formula, space group, case, theory, atomic volume [A^3/atom], experiment
ordered Ga0.5Al0.5As, Pmc2_1, -, GGA-PBEsol, 22.8, -
MgCuO2, P3m1, -, GGA-PBE, 12.0, -
3C-SiC, -, -, GGA-PBEsol, 10.4, volume = 10.35 Å³/atom (diffraction)
Fe3Co2Mn, P4/mmm, under biaxial strain of -3% in the (001) plane, MEAM (force field), 11.6, -
VMoZn6, P4/mmm, under biaxial strain of +2.4% in the (100) plane, vdW-DF, 15.1, -
Ge7C, P-43m, under biaxial strain of +3% in the (001) plane, GGA-PBEsol, 20.5, -
GaN, P6_3/mmc, -, PET-OMat-S (machine-learned potential), 10.0, GaN (P63mc): volume = 11.52 Å³/atom (diffraction)
TlSe-type In0.5Ga0.5Se, -, under biaxial strain of -1.5% in the (110) plane, r²SCAN, 25.6, -
CsAuAgCl3, Ama2, -, r²SCAN, 30.9, -
Pt3Ni3GeSi2, I-4m2, under biaxial strain of +0.75% in the (001) plane, PET-OMat-S (machine-learned potential), 14.7, -
RbLaTa2O7, P4/mmm, under biaxial strain of +3% in the (110) plane, r²SCAN, 16.1, -
rock-salt ZrC, Fm-3m, -, MACE-MPA-0 (machine-learned potential), 13.2, "volume = 12.98 Å³/atom (298 K, diffraction)"